Simulation summary

Q: What does HSE06+D3 give for a sheet of NiO2 in R-3m (3 layers)?
A: The calculated smallest direct gap is 2.954 eV.

Task: estimate the HSEsol result for a (11-20)-oriented MgAs2O6 surface in P-31m (9.6 Å film).
Answer: calculated smallest direct gap 4.034 eV

Task: estimate the HISS+SOC result for a two-dimensional structure of Na2H6PtO6 in P-3 (1 layer).
Answer: calculated smallest direct gap 5.734 eV

Q: What does HSE06 give for a film, in (11-20) orientation, of HgBiAs (mercury bismuth arsenide) (about 8 Å thick)?
A: The calculated smallest direct gap is 1.176 eV.

Q: What does PBEsol+D3(BJ) give for ZnSiO3 in Pnma?
A: The calculated smallest direct gap is 3.834 eV.

Task: estimate the HSE06 result for Al2O3 (aluminum oxide) in C2/c.
Answer: calculated smallest direct gap 6.554 eV
Experimentally, Al2O3 (α (corundum), R-3c) has a band gap of 9.0 eV (approximate value).

Task: estimate the LDA result for the (001) facet of CaTiF6 (calcium titanium fluoride) in Fm-3m (8.2 Å film).
Answer: calculated smallest direct gap 4.932 eV

Q: What does rVV10 give for a two-dimensional structure of CaFAt in P4/nmm (2 layers)?
A: The calculated smallest direct gap is 3.061 eV.

Q: What does HSE06 give for the (110) facet of RbAgC2 (rubidium silver carbide) in P4/mmm (18.9 Å film)?
A: The calculated smallest direct gap is 3.589 eV.

Task: estimate the PBEsol result for the (0001) surface of Y4Zr3O12 in R-3 (8.8 Å film).
Answer: calculated smallest direct gap 4.484 eV

Task: estimate the r2SCAN+D3(BJ) result for a sheet of BSe in Fmm2 (1 layer).
Answer: calculated smallest direct gap 3.613 eV

Q: What does HSE06 give for In2BPAs2 in Imm2 (remark: doubtful)?
A: The calculated smallest direct gap is 0.306 eV.

Q: What does HSE06 give for the (001) surface of alpha-cristobalite BeF2 in P41212 (6.6 Å film)?
A: The calculated smallest direct gap is 9.115 eV.

Q: What does GLLB-SC give for HPbOI in C2/m?
A: The calculated smallest direct gap is 4.049 eV.

Task: estimate the HISS result for the (100) facet of BaMgO2 (barium magnesium oxide) in P4/nmm (9.8 Å film).
Answer: calculated smallest direct gap 4.482 eV

Task: estimate the r²SCAN result for the (100) facet of GaAs (gallium arsenide) in P42/mnm (17.3 Å film).
Answer: calculated smallest direct gap 1.339 eV
In experiments on bulk GaAs (F-43m), the band gap is 1.42 eV (300 K, bulk).

Task: estimate the vdW-DF2 result for a sheet of TaWReS6 in Cm (3 layers).
Answer: calculated smallest direct gap 0.979 eV

Task: estimate the r2SCAN-L result for a (11-20)-oriented 3R-CuAlO2 surface (5.7 Å film).
Answer: calculated smallest direct gap 1.777 eV

Task: estimate the r²SCAN result for the (001) facet of CsAlSe2 (cesium aluminum selenide) in C2/c (5.5 Å film).
Answer: calculated smallest direct gap 3.086 eV

Q: What does HSE06 give for the (110) surface of Pb2SeTe in Pmn21 (12.6 Å film) (remark: doubtful: the cells may differ in a second way, such as a distortion that only some of them made, so their differences needn't come from the stated change)?
A: The calculated smallest direct gap is 1.155 eV.
In the lab, bulk PbSe0.5Te0.5 (alloy, Fm-3m) shows a band gap of 0.3 eV (300 K, optical gap).

Q: What does r²SCAN give for a (10-11)-oriented RaAs2O6 surface in P-31m (7.0 Å film)?
A: The calculated smallest direct gap is 3.903 eV.

Task: estimate the HSE12 result for the (100) surface of LaYBC2 in I4mm (7.5 Å film).
Answer: calculated smallest direct gap 0.285 eV

Q: What does TASK give for a two-dimensional structure of AlB3N2P2 in Cm (2 layers)?
A: The calculated smallest direct gap is 2.708 eV.

Task: estimate the HSE06 result for the (010) surface of BiAlTe3 in P21/m (12.4 Å film).
Answer: calculated smallest direct gap 1.621 eV